| compound | space group | system | method | result | experimental value |
|---|---|---|---|---|---|
| rhombohedral Sr2Zr2V2O11 | R32 | - | r²SCAN | magnetic moment 0.0 μB per atom | - |
| tetragonal Pt3Ga5 | I4/m | neutral vacant Pt site | r²SCAN | ΔM_tot per vacancy 0.00 μ_B | - |
| tetragonal YHfSb | P4/nmm | - | r²SCAN | calculated band gap Eg 0.0 eV | - |
| Nb3IrAl2 | P6/mmm | (11-20) surface | r²SCAN | surface energy σ 2.4 J/m^2 | - |
| tetragonal Sr3MnTi4O12 | P4_2/nmc | - | r2SCAN+U | shear modulus G 113 GPa; Young's modulus E 283 GPa | - |
| orthorhombic Pt3Cu6Ge | Cmmm | - | r2SCAN+rVV10 | V/N 13 A^3/atom | - |
| w-BN | - | - | r²SCAN | V/N 6 A^3/atom | BN (F-43m): volume = 5.91 Å³/atom (diffraction) |
| monoclinic Pb4La2SnTe9 | C2/m | - | r2SCAN+rVV10 | density ρ 6.82 g/cm³; energy above the lowest-energy combination of other phases 144 meV per atom; energy of cohesion 3.68 eV per atom; total density of states (TDOS) at EF 0.38 per eV per atom | - |
| orthorhombic Rb2KInSb2 | Ibam | - | r²SCAN | shear modulus G 7 GPa; Young's modulus E 19 GPa | - |
| K2MgSiS4 | P4/nbm | - | HSE06 | calculated band gap Eg 4.2 eV | - |
| orthorhombic BaCd4Al12TeSe8S12 | Fmm2 | - | r²SCAN | E_form -1.1 eV per atom | - |
| BaLa3Ga4 | P21/m | - | r2SCAN+rVV10 | magnetic moment 0.0 μB per atom | - |
| Ba2CuScO3Te | P4/nmm | (001) surface | r2SCAN+rVV10 | ionisation energy I at the semilocal level 1.94 eV; semi-local DFT electron affinity (EA) 0.53 eV | - |
| monoclinic ordered Cs0.25Rb0.75CdCl3 | Pm | - | HSE06 | calculated smallest valence-to-conduction band separation at the same k-point 3.49 eV; calculated electronic band gap Eg with SOC included 3.48 eV | - |
| La3InC24 | P-6m2 | - | r2SCAN+rVV10 | V/N 12 A^3/atom | - |
| Zr3Ti2Si3 | P63/mcm | (0001) surface | r²SCAN | surface energy σ 2.0 J/m^2 | - |